Simulation summary

According to GGA-PBE, Zr2NTe in #25 (+3% biaxial strain in the (100) plane) has a volume per atom of 19.3 Å^3/atom.
According to r2SCAN meta-GGA, WGeSi in #8 (+2% uniaxial strain along [010]) has a volume per atom of 14.4 Å^3/atom.
At the GGA-PBE level, WRuO4 in #65 shows a volume per atom of 11.1 Å^3/atom.
At the SevenNet-l3i5 (machine-learned potential) level, ordered MgSn0.5Si0.5N2 in #82 (-2% biaxial strain in the (001) plane) shows a volume per atom of 12.3 Å^3/atom.
At the PET-OMAD-S (machine-learned potential) level, C15 LaIr2 (-3% biaxial strain in the (001) plane) shows a volume per atom of 18.3 Å^3/atom. In the lab, unstrained LaIr2 (Fd-3m) shows a volume of 18.92 Å³/atom (diffraction).
According to PET-OMat-S (machine-learned potential), InGaAlN3 in #8 has a volume per atom of 12.7 Å^3/atom.
According to GGA-PBEsol, LiVTe2 in R-3m has a volume per atom of 22.6 Å^3/atom.
At the PBE+U level, RbKMnF4 in #123 shows a volume per atom of 18.0 Å^3/atom.
At the SevenNet-l3i5+D3(BJ) (machine-learned potential) level, gray arsenic (-2.4% uniaxial strain along [1-100]) shows a volume per atom of 21.3 Å^3/atom. In the lab, unstrained As (R-3m) shows a volume of 21.52 Å³/atom (299 K, diffraction).
At the GGA-PBE level, Ga2Al2SiO8 in #12 (+1.6% biaxial strain in the (001) plane) shows a volume per atom of 10.4 Å^3/atom.
According to GGA-PBEsol, cubic sodium bismuthide has a volume per atom of 27.4 Å^3/atom.
According to MACE-MPA-0+D3(BJ) (machine-learned potential), CuSbBr4 in P2/m has a volume per atom of 28.4 Å^3/atom.
At the r2SCAN meta-GGA level, ordered MgS0.5Te0.5 in #8 shows a volume per atom of 27.6 Å^3/atom.
At the GGA-PBEsol level, Pt3Cd3Sn2 in Pm (+2% uniaxial strain along [001]) shows a volume per atom of 19.3 Å^3/atom.
According to PET-OMat-S (machine-learned potential), YAgO2 in P63/mmc has a volume per atom of 16.8 Å^3/atom.
At the SevenNet-0 (machine-learned potential) level, Ta3VC4 in #65 shows a volume per atom of 10.8 Å^3/atom.